First-principles data

compound; symmetry; system; theory; remark; V/N [A^3/atom]; expt.
Ca3HgZn2Te6; #156; -; HSE; -; 37.3; -
Mo5Si; #65; -; HISS; -; 14.7; -
Zn2Sn2Bi3As; #5; -; PET-MAD-S 1.6 (machine-learned potential); -; 32.1; -
GaAl3P3Sb; #8; -2% uniaxial strain along [010]; GFN1-xTB (tight binding); -; 22.2; -
Nb2S; #129; -; r2SCAN+rVV10+SOC; -; 17.1; -
Sr3CaN2F2; R-3m; -; PET-MAD-S 1.6 (machine-learned potential); -; 18.2; -
Ca2GeO4; #55; -; rigid-ion Morse (force field); -; 12.0; Ca2GeO4 (Pnma): volume 14.46 Å³/atom (295 K, diffraction)
CdI2-type NiO2; -; -; LDA+U; doubtful: it relaxed to a cell whose proportions differ from the given one's by over 8%; 9.1; -